DFT (PBE) predicts that monoclinic Ti₃Ni₃Al₂ (Pm) (uniaxially strained by -1% along [001]) has a density of states N(E) averaged over approximately EF ± 0.2 eV of 0.884 states/eV per atom.
r2SCAN meta-GGA predicts that orthorhombic BaPbHfZrO₆ (Pmmm) (remark: doubtful) has a directional harmonic mean hole mass ⟨1/mh*⟩⁻¹ of 1.659 m₀.
PET-OMAD-S (machine-learned potential) predicts that rhombohedral VGe₂Sb (R3m) (biaxially strained by +0.8% in the (0001) plane) has a volume per atom of 19.2 A^3/atom.
PW91 gives orthorhombic MnPtPdNi (Pmmm) (+5.4% shear deformation between [001] and [100]) a density of states N(E) averaged over approximately EF ± 0.2 eV of 0.898 states/eV per atom, an average band velocity magnitude at EF of 3.391 10⁵ m/s, a spin polarization near EF of -20.28 %, a maximum spin magnetic moment on a single atom of 3.855 μB, an E_strained − E_unstrained of 13.97 meV atom⁻¹ and a shearing stress (τ) of 5.906 GPa.
DFT (PBEsol) predicts that rhombohedral Mg₆ZnO₇ (R-3m) (uniaxially strained by +1% along [11-20]) has a volume per atom of 9.5 A^3/atom.
DFT (PBEsol) gives tetragonal RbCuMgF₄ (P4/mmm) (remark: without LO-TO splitting) a highest Γ-point phonon frequency of 552 cm⁻¹.
DFT-LDA gives tetragonal LiGaO₂ (P4/mmm) a calculated bandgap energy of 1.48 eV. When LiGaO2 (Pna21) is measured, the band gap is 5.6 eV (powder, optical band gap).
CHGNet 0.3.0 (machine-learned potential) gives C15 CaAl₂ (Fd-3m) (at a pressure of 1 GPa) a volume per atom of 21.0 A^3/atom. As measured, CaAl2 (Fd-3m) at ambient pressure has a volume of 21.49 Å³/atom (diffraction).
r2SCAN+D3(BJ) gives orthorhombic NbNBr (Pmn2₁) (uniaxially strained by +1.5% along [100]) a longest N–X distance (X = first-shell neighbor) of 2.075 Å and an avg. transverse strain εT of -0.439 %.
DFT (PBE) gives orthorhombic Pd₁₂Sn₃Sb (Pmm2) (with the lattice vectors of Cu₁₂Sn₃Sb) a density of states N(E) averaged over approximately EF ± 0.4 eV of 0.394 states/eV per atom.
HSE06@PBE predicts that rhombohedral CdZn₂O₃ (R3) (at a pressure of 5 GPa) has a calculated bandgap energy of 1.82 eV.
DFT (PBE) predicts that CoSb2O6 (P42/mnm) has a density of states N(E) averaged over approximately EF ± 0.4 eV of 0.170 states/eV per atom, a spin polarization near EF of -76.69 % and a maximum spin magnetic moment on a single atom of 2.732 μB. Experimentally, CoSb2O6 (P42/mnm) has an ordered moment of 3.3 μB (powder, for Co, neutron diffraction).
WC predicts that monoclinic HfZr₅C₃N₃ (Cm) has a density of states N(E) averaged over approximately EF ± 0.4 eV of 0.239 states/eV per atom.
WC predicts that rhombohedral BaTiO₃ (+4.5% biaxial strain parallel to (0001), zero out-of-plane strain) has a calculated lowest direct bandgap of 3.103 eV. Experimentally, unstrained BaTiO3 (tetragonal, P4mm) has a smallest direct gap of 3.05 eV (single crystal, 298 K, from k^2 extrapolation, optical absorption edge).
r2SCAN meta-GGA gives a 2D sheet of ordered MoS₀.₅Se₁.₅ (+3.2% uniaxial strain along the shortest lattice vector, other dimensions fixed) a calculated bandgap energy of 1.55 eV.
RPBE gives Cu3Al2 (C2/m) (+1% biaxial strain in the (001) plane) a density of states N(E) averaged over approximately EF ± 0.2 eV of 0.206 states/eV per atom, an E_strained − E_unstrained of 0.870 meV atom⁻¹ and a ⟨σ∥⟩ (tension positive) of 1.026 GPa.
DFT (PBE) gives cubic PbCaFeTaO₆ (F-43m) (at a pressure of 12 GPa) (remark: doubtful) a maximum spin magnetic moment on a single atom of 0.830 μB.
BLYP gives rhombohedral Ga₂NP (R3m) (at a pressure of 3 GPa) a density of states N(E) averaged over approximately EF ± 0.2 eV of 0.076 states/eV per atom.
MACE-MPA-0 (machine-learned potential) gives CaCoNiAs2 (I-4m2) (+2% biaxial strain in the (110) plane) a volume per atom of 16.9 A^3/atom.
r2SCAN meta-GGA gives rhombohedral Rb₄Au₇Sn₂ (R-3m) (uniaxially strained by +1.5% along [0001]) a lattice constant a of 6.819 Å, a cell parameter along the c axis of 29.63 Å, a D_calc of 8.175 g/cm^3, a mean nearest-neighbour distance of 2.950 Å, a smallest first-neighbour distance of rubidium of 3.640 Å and a longest Rb–X distance (X = first-shell neighbor) of 4.451 Å. Measurements on unstrained Rb4Au7Sn2 (R-3m) find a = 6.801, c = 29.09 Å (diffraction).
DFT (PBEsol) gives monoclinic Y₃ScSi₆N₈O₆ (Cm) (uniaxially strained by -0.5% along [100]) a longest Y–X distance (X = first-shell neighbor) of 2.925 Å and an avg. transverse strain εT of 0.114 %.
PBE0 gives hexagonal WMoS₂Se₂ (P-6m2) (uniaxially strained by -0.75% along [1-100]) a calculated bandgap energy of 2.05 eV. When WMoS2Se2 (alloy, P63/mmc) is measured, the optical gap is 1.74 eV (nanostructure, UV-Vis absorbance).
MACE-MPA-0 (machine-learned potential) predicts that rhombohedral Al₈C₃N₄ (R-3m) (at a pressure of 2.5 GPa) has a volume per atom of 11.2 A^3/atom. As measured, Al8C3N4 (R-3m) at ambient pressure has a volume of 10.93 Å³/atom (diffraction).
HSE06 hybrid DFT predicts that tetragonal GaBAs₂ (P-4m2) (with the lattice vectors of AlBAs₂) has a calculated bandgap energy of 1.05 eV.
r2SCAN meta-GGA predicts that BiMnO2F2 (C2/c) has a total magnetic moment per atom of 0.67 μB per atom.
DFT (PBEsol) gives AlN (F-43m) a longitudinal wave velocity of the polycrystalline aggregate of 10.54 km/s, a polycrystalline transverse sound velocity of 6.082 km/s and a Debye temperature from elastic constants of 918.8 K. As measured, AlN (P63mc) has a longitudinal speed of sound of 10.4 km/s, a transverse speed of sound of 6360 m/s and a Debye temperature of 1150 K (298 K).
DFT-LDA predicts that rhombohedral TiSn₂Se₆ (R-3) (biaxially strained by -1% in the (0001) plane) has a density of states N(E) averaged over approximately EF ± 0.2 eV of 0.475 states/eV per atom, an E_strained − E_unstrained of 1.444 meV atom⁻¹ and a ⟨σ∥⟩ (tension positive) of -0.989 GPa.
SevenNet-l3i5 (machine-learned potential) gives hexagonal Mn₃Ni₃GeP₂ (P-6) an elastic constant C44 of 71.62 GPa.
LAK gives trigonal SnSi₂ (P-3m1) an enthalpy of formation of 0.27 eV per atom.
DFT (PBE) gives NbW (Cmmm) a density of states N(E) averaged over approximately EF ± 0.2 eV of 0.675 states/eV per atom and a ΔE (vs. P21/m phase) of 0.80 meV atom⁻¹.
r2SCAN meta-GGA predicts that cubic La (Im-3m) (remark: doubtful: the cell is unstable against strain in DFT) has an elastic constant C11 of -16.81 GPa, an elastic constant C12 of 46.32 GPa and an elastic constant C44 of 2.88 GPa. In experiments on it, the C44 is 10 GPa (bcc, bcc phase, stabilised by temperature).
r2SCAN meta-GGA predicts that Bi2ScAlO6 (P4/mmm) has a volume per atom of 11.8 A^3/atom.